According to r²SCAN, ilmenite-type KSbO₃ has a magnetic moment of 0.00 μB per atom.
At the r²SCAN level, InPd₄Sb₁₂ in Im3̄ shows a density of 7.64 g/cm³, an energy above competing phases of 55 meV/atom, a cohesive energy of 3.12 eV/atom and a states at Fermi level of 0.55 per eV per atom.
According to r2SCAN+rVV10, Ta₄NiTe₄ in P4/m (remark: the magnetic order is undecided) has a magnetic moment of 0.06 μB per atom.
According to PBE+U, γ-FeNaO₂ has a magnetic moment of 0.00 μB per atom. In experiments on FeNaO2 (R-3m), the saturation moment per atom is 1.25 μB (in a saturating field, pulsed-field magnetization to 25 T).
At the HSE06 level, ZnSr₂N₂ in I4/mmm shows a calculated least direct gap of 1.67 eV, a density of 4.69 g/cm³ and an energy above competing phases of -115 meV/atom.
According to HSE06, Li₄TeO₅ in I4/m has a calculated least direct gap of 4.89 eV.
At the GGA-PBE level, PtPdTl₂F₆ in Fm3̄m shows a density of 8.04 g/cm³, an energy above competing phases of 110 meV/atom, a cohesive energy of 3.34 eV/atom and a states at Fermi level of 0.19 per eV per atom.
At the HSE06 level, BaTlO₂Br in C2/m shows a magnetic moment of 0.00 μB per atom.